DFT results

[SevenNet-0 (machine-learned potential)] HfSiC2 (Pmc21, no. 26): volume = 13 Å³/atom
[DFT-r2SCAN] scandium digermanide (Cmcm, no. 63), +1.2% uniaxial strain along [001]: volume = 18 Å³/atom
[GFN1-xTB (tight binding)] beryllium telluride (F-43m, no. 216), -1.5% uniaxial strain along [001]: volume = 21 Å³/atom
[rSCAN] HfAgGa2 (P4/mmm, no. 123): volume = 17 Å³/atom
[DFT-PBEsol] Si4CGe3 (Amm2, no. 38): volume = 18 Å³/atom
[DFT-PBEsol] Ca2N2F (C2/c, no. 15), +1% biaxial strain in the (001) plane: volume = 15 Å³/atom
[DFT-PBEsol] Rb2ZnSe2 (Ibam, no. 72): volume = 31 Å³/atom
[DFT (LDA)] Ba2AuAlO4 (P4/mmm): volume = 15 Å³/atom
[DFT-r2SCAN] Ca6AgAuIn4 (I4/mmm, no. 139): volume = 27 Å³/atom
[r2SCAN-L] MoIr2Cu (I4/mmm, no. 139): volume = 14 Å³/atom
[DFT-PBEsol] TaPtAl (F-43m, no. 216): volume = 18 Å³/atom
[MS-B86bl] MgZr3 (I4/mmm, no. 139): volume = 23 Å³/atom
[DFT-PBEsol] InSnSb (F-43m, no. 216): volume = 31 Å³/atom
[DFT-HSE06] ZrSnO4 (Cmmm, no. 65): volume = 12 Å³/atom
[DFT-r2SCAN] CaNiCu4 (P-6m2, no. 187): volume = 14 Å³/atom
[PET-MAD-S 1.6 (machine-learned potential)] TiZr2Ag (Cmmm, no. 65): volume = 20 Å³/atom
[DFT-HSE06] PbCdSe2 (P4/nmm, no. 129): volume = 26 Å³/atom
[BEEF-vdW] GaInAsSb (P3m1, no. 156): volume = 31 Å³/atom
[MS-B86bl] AgSn2 (Fm-3m, no. 225), +1.6% biaxial strain in the (111) plane: volume = 25 Å³/atom
[HSE03] Cu2Te2S (C2/m, no. 12): volume = 23 Å³/atom
[DFT-PBEsol] ScSF (P4/nmm, no. 129): volume = 13 Å³/atom
[PET-OMAD-S (machine-learned potential)] Sr2Sn4Sb3As (Cm, no. 8): volume = 30 Å³/atom
[DFT-HSE06] NbRh3In2 (P4/mmm, no. 123): volume = 16 Å³/atom
[DFT-HSE06] MnCd3Se4 (P-42m, no. 111): volume = 28 Å³/atom
[AM05] fluorite-type cobalt disilicide (Fm-3m, no. 225), -1% biaxial strain in the (001) plane: volume = 12 Å³/atom; vs experiment: unstrained CoSi2 (Fm-3m): volume 12.87 Å³/atom (diffraction)
[DFT-r2SCAN] Sc2Ti2SiGe (Imma, no. 74): volume = 18 Å³/atom
[WC] Li4CuNBrCl (Imm2, no. 44), +0.5% biaxial strain in the (010) plane: volume = 16 Å³/atom
[optB88-vdW] HfZrAg (I4mm, no. 107): volume = 21 Å³/atom
[DFT-HSE06] rubidium auride (Fm-3m, no. 225): volume = 46 Å³/atom; vs experiment: RbAu (Pm-3m): volume 34.41 Å³/atom (293 K, diffraction)
[r2SCAN+SOC] Hf2SiO (P63/mmc, no. 194), +1% biaxial strain in the (0001) plane: volume = 15 Å³/atom
[DFT-HSE06] Cs2AuCl (Fm-3m, no. 225): volume = 40 Å³/atom
[DFT-r2SCAN] AgPbBr3 (Pm, no. 6): volume = 37 Å³/atom